DFT results

Experiment gives Si0.75Ge0.25 (diamond-type random alloy, Fd-3m) a highest zone-centre phonon of 502 cm⁻¹ (film, 300 K, Raman scattering). Within Tersoff (force field), GeSi3 [P3m1] ((10-10) in-plane biaxial strain of +2%, no out-of-plane cell relaxation) (remark: without LO-TO splitting) is found to have a highest optical phonon frequency at Γ of 494 cm-1.

CuSbF4 [Cmmm] was studied in PW91 (remark: without LO-TO splitting), where its highest optical phonon frequency at Γ equals 406 cm-1.

Ca2ZrTiO6 [P4/mmm] was studied in MACE-MPA-0 (machine-learned potential) (remark: without LO-TO splitting), where its highest optical phonon frequency at Γ equals 829 cm-1.

Within GGA-PBE, LiGaSSe [I2_12_12_1] (remark: without LO-TO splitting) is found to have a highest optical phonon frequency at Γ of 350 cm-1.

Within PET-OMat-S (machine-learned potential), orthorhombic FeTe2 (+2% strain along [010], no Poisson relaxation) (remark: without LO-TO splitting) is found to have a highest optical phonon frequency at Γ of 251 cm-1.

Ta6AlSiC4 [P-6m2] was studied in MACE-MPA-0 (machine-learned potential) (remark: without LO-TO splitting), where its highest optical phonon frequency at Γ equals 579 cm-1.

Within SevenNet-0 (machine-learned potential), Sb4N3F3 [C2/m] (remark: without LO-TO splitting) is found to have a highest optical phonon frequency at Γ of 549 cm-1.

Experiment gives AlN (F-43m) a highest zone-centre phonon of 646 cm⁻¹ (film, infrared spectroscopic ellipsometry). Within DFT-LDA, w-AlN (+2% strain along [11-20], no Poisson relaxation) (remark: without LO-TO splitting) is found to have a highest optical phonon frequency at Γ of 718 cm-1.

Within PET-OMAD-S+D3(BJ) (machine-learned potential), Al6P4SbAs [Cm] (remark: without LO-TO splitting) is found to have a highest optical phonon frequency at Γ of 448 cm-1.

YLu3Ni4Sb4 [P-43m] was studied in GGA-PBEsol (remark: without LO-TO splitting), where its highest optical phonon frequency at Γ equals 219 cm-1.

Mg2STe [P3m1] (+1% (0001) biaxial strain) was studied in GGA-PBEsol (remark: without LO-TO splitting), where its highest optical phonon frequency at Γ equals 359 cm-1.

CsGeI2Br [Pmmm] (+1% biaxial strain in the (001) plane) was studied in PET-OMAD-S (machine-learned potential) (remark: without LO-TO splitting), where its highest optical phonon frequency at Γ equals 137 cm-1.

Zr5C2N3 [R-3m] was studied in PET-MAD-S 1.6 (machine-learned potential) (remark: without LO-TO splitting), where its highest optical phonon frequency at Γ equals 564 cm-1.

SrHfC3N6 [R3] was studied in GGA-PBEsol (remark: without LO-TO splitting), where its highest optical phonon frequency at Γ equals 2090 cm-1.

Co2Au3 [R-3m] was studied in MACE-MPA-0 (machine-learned potential) (remark: without LO-TO splitting), where its highest optical phonon frequency at Γ equals 197 cm-1.

GaAlP2 [P-4m2] (using the GaAlAs2 cell parameters) was studied in PBE+D3(BJ) (remark: without LO-TO splitting), where its highest optical phonon frequency at Γ equals 378 cm-1.